Calculated properties

- BeN4Si2Zn in Pc: derived from HSE06, and from the study of self-trapping (r²SCAN, with the carrier's self-interaction removed), with any spin-orbit correction calculated conduction band minimum relative to the small hole polaron level, with any spin-orbit correction to Eg 5.42 eV
- NbGe in Immm: DFT-r2SCAN rigidity modulus 76 GPa, Young's modulus 195 GPa
- IrLaMg3 in Pnma: r²SCAN+rVV10 enthalpy of formation -0.36 eV atom⁻¹
- Ag18NiN6Se5O18 in P3, (10-12) surface, no spin: DFT-r2SCAN (remark: may be polar) surface energy σ 0.58 J m-2
- PbPtS in P213: DFT-r2SCAN calculated band-gap energy 0.22 eV
- MnP-type FeP in Pnma: DFT-r2SCAN net magnetic moment μ 0.00 μB/atom
- Zn8Be7PtS16 in P1: DFT-r2SCAN calculated density 3.87 g cm⁻³, energy relative to the most stable decomposition products 112 meV atom⁻¹, cohesive energy Ec 3.79 eV atom⁻¹
- AlGa3Sb4 in P-43m, (100) facet: r²SCAN+rVV10 surface energy σ 0.86 J m-2
- Ca2As in R-3m: optB86b-vdW energy of exfoliation 50.1 meV Å⁻²
- PSb3Sn2Zn2 in C2: HSE06 with spin-orbit coupling where it matters, at 300 K HSE06 hole DOS mass 0.22 m₀
- CGa3N3Si in Pm: DFT-HSE06 mean atomic volume 11.0 Å³ per atom
- HfNbC in P4/nmm, no spin: DFT-r2SCAN enthalpy of formation -0.68 eV atom⁻¹
- O12Sc2W3 in Pbcn: DFT-r2SCAN calculated smallest direct band-gap energy Eg,dir 4.70 eV
- BaIn2O4 in Pnma: DFT-HSE06 calculated smallest direct band-gap energy Eg,dir 3.49 eV; vs measured: BaIn2O4 (monoclinic, P21/c): band gap 2.8 eV (powder, diffuse reflectance)
- GdNi2Cd in Pmma: DFT-r2SCAN enthalpy of formation -0.32 eV atom⁻¹
- GeNTa3 in Cmcm: DFT-r2SCAN mean atomic volume 14.3 Å³ per atom
- half-Heusler PdSnZr: DFT-r2SCAN (remark: another defect is cheaper) formation energy E_f of the most favorable swap defect between two different elements 4.70 eV
- In2Te8Zn5 in I-4m2, start: r²SCAN: GW (G0W0 from r²SCAN) calculated band-gap energy 1.75 eV
- CrO5V2 in C2/c: DFT-HSE06 largest atomic magnetic moment 2.41 μ_B, μ_0M_s 0.00 T, energy of the lowest non-ferromagnetic order relative to the ferromagnetic state -5 meV per magnetic atom
- PbNd4Te3 in I4/mmm: DFT-r2SCAN (remark: 4f moments left out) net magnetic moment μ 0.00 μB/atom
- Sn3S4 in C2/m, interstitial Ga: r²SCAN+rVV10, against HSE06's band edges position of the defect's donor level below E_CBM 0.03 eV, ionisation energy of the defect's deepest level with respect to the closer band edge 0.08 eV
- L21 CrRu2Si: DFT-r2SCAN mean atomic volume 12.7 Å³ per atom
- ZrPtSn in F-43m, interstitial H: r²SCAN+rVV10, against HSE06's band edges ionisation energy of the defect's deepest level with respect to the closer band edge 0.41 eV, position of the defect's donor level below E_CBM 0.41 eV, acceptor CTL w.r.t. VBM 0.91 eV, ΔE_form(H_i, q = +1) at the VBM 0.90 eV
- perovskite NaO3U: r²SCAN+U largest atomic magnetic moment 0.92 μ_B, μ_0M_s 0.00 T, energy of the lowest non-ferromagnetic order relative to the ferromagnetic state -11 meV per magnetic atom; vs measured: ordered moment 0.2 μB (for U, low-temperature neutron powder diffraction)
- MgN2Ti in R-3m: r²SCANh calculated smallest direct band-gap energy Eg,dir 2.41 eV, calculated density 4.29 g cm⁻³, energy relative to the most stable decomposition products -134 meV atom⁻¹
- Ag2S2SeSn in Imm2: DFT-HSE06 calculated smallest direct band-gap energy Eg,dir 0.55 eV, calculated E_gap with SO coupling 0.52 eV
- FeAl6Si2 in P-62m: DFT-r2SCAN net magnetic moment μ 0.00 μB/atom
- YCuSi in P63/mmc: DFT-r2SCAN enthalpy of formation -0.74 eV atom⁻¹
- Ag3O12V4 in P1: r²SCAN+U+rVV10 calculated density 5.04 g cm⁻³, energy relative to the most stable decomposition products 31 meV atom⁻¹, density of states at the Fermi level 0.09 per eV per atom
- beta-Si2U: DFT-PBEsol net magnetic moment μ 0.00 μB/atom
- Mo7Nb3 in P4/mmm: DFT-r2SCAN (remark: 61% if the elements aren't told apart) Wulff area fraction of the main facet family 43 %
- AlBCu2Se4 in I-4: r²SCAN, without spin-orbit coupling, over all directions electron effective mass m* 0.19 m₀